Computed values

formula & space group & case & experiment & functional & result \\
\hline
RuZn6 & Fm-3m & Cu substituting for Zn, 1 in 24 & - & r²SCAN & lattice parameter a 7.457 Å; average of the 10 shortest interatomic distances from the doping site 2.598 Å; change in cell volume per atom -0.469 % \\
tetragonal Al6 Co1 Cu2 Ni3 & P4mm, tetragonal & - & - & r²SCAN & lattice parameter a 2.891 Å; c 17.32 Å \\
hexagonal C1 Hf2 Tl1 & P6$_3$/mmc, hexagonal & B on the C site ($\mathrm{B_{C}}$), sublattice concentration 1/8 & - & r²SCAN & lattice parameter a 3.338 Å; c 14.79 Å; average of the 6 shortest interatomic distances from the doping site 2.303 Å; change in cell volume per atom 0.936 % \\
tetragonal Ir3 Rh1 & P4/mmm, tetragonal & - & - & r²SCAN & lattice parameter a 2.710 Å; c 7.670 Å \\
monoclinic Sr$_2$ScSbO$_6$ & - & - & a = 5.691, b = 5.678 Å (powder, 295 K, joint X-ray and neutron Rietveld refinement in P21/n, on the paper's own axes); Sr2ScSbO6 (tetragonal): density 5.49 g/cm³ & HSE06 & lattice parameter a 5.686 Å; unit-cell parameter b 5.682 Å; c 9.830 Å; mass per unit volume 5.609 g/cm^3; average nearest-neighbor distance 2.102 Å; β (conventional cell) 125.3 deg \\
NiAlGe & F-43m & Zn substituting for Ni, 1 in 8 & - & r²SCAN & lattice parameter a 5.631 Å; average of the 8 shortest interatomic distances from the doping site 2.551 Å; change in cell volume per atom 2.174 % \\
LiNbO3-type ZnSnO$_3$ & - & Ca on the Sn site ($\mathrm{Ca_{Sn}}$), sublattice concentration 1/8 & - & r²SCAN & lattice parameter a 5.280 Å; c 14.14 Å; average of the 6 shortest interatomic distances from the doping site 2.275 Å; change in cell volume per atom 1.261 % \\
Y7Au2Te2 & Imm2 & Ag substituting for Au, 1 in 6 & - & r²SCAN & lattice parameter a 4.069 Å; unit-cell parameter b 15.63 Å; c 9.781 Å; average of the 7 shortest interatomic distances from the doping site 3.031 Å; change in cell volume per atom 0.188 % \\
hcp Fe & P63/mmc & Nb substituting for Fe, 1 in 36 & - & r²SCAN & lattice parameter a 2.539 Å; c 4.411 Å; average of the 12 shortest interatomic distances from the doping site 2.659 Å; change in cell volume per atom 24.85 % \\
orthorhombic B4 Mn2 Ta1 & Immm, orthorhombic & Ga on the B site ($\mathrm{Ga_{B}}$) (3-fold site), sublattice concentration 1/20 & - & GGA-PBEsol & lattice parameter a 3.060 Å; unit-cell parameter b 3.157 Å; c 12.89 Å; average of the 3 shortest interatomic distances from the doping site 2.024 Å; change in cell volume per atom 3.654 % \\
trigonal Ag1 Ba2 & P$\bar{3}$m1, trigonal & - & - & r²SCAN & lattice parameter a 4.831 Å; c 7.825 Å; mass per unit volume 4.017 g/cm^3; average nearest-neighbor distance 3.346 Å; minimum atomic pair distance r$_{min}$ 3.346 Å \\
tetragonal As1 Cl1 Nb1 O5 Rb1 & P4/nmm, tetragonal & - & - & r²SCAN & lattice parameter a 6.685 Å; c 7.774 Å \\
cubic Al1 Mg1 Sc1 Y1 & F$\bar{4}$3m, cubic & Hf on the Y site ($\mathrm{Hf_{Y}}$), sublattice concentration 1/8 & - & r²SCAN & lattice parameter a 7.109 Å; average of the 8 shortest interatomic distances from the doping site 2.996 Å; change in cell volume per atom -1.674 % \\
Zr3Ti3Ge2Si & P31m & - & - & r²SCAN & lattice parameter a 7.047 Å; c 3.755 Å \\
AsOF & P21/c & Ge substituting for As, 1 in 8 & - & HSE06+D3 & lattice parameter a 5.155 Å; unit-cell parameter b 4.614 Å; c 9.217 Å; average of the 3 shortest interatomic distances from the doping site 1.772 Å; change in cell volume per atom 0.176 % \\
tetragonal As4 Cd1 In2 Sn1 & I$\bar{4}$2m, tetragonal & Pb on the Sn site ($\mathrm{Pb_{Sn}}$), sublattice concentration 1/4 & - & r²SCAN & lattice parameter a 6.148 Å; c 12.14 Å; average of the 4 shortest interatomic distances from the doping site 2.707 Å; change in cell volume per atom 0.711 % \\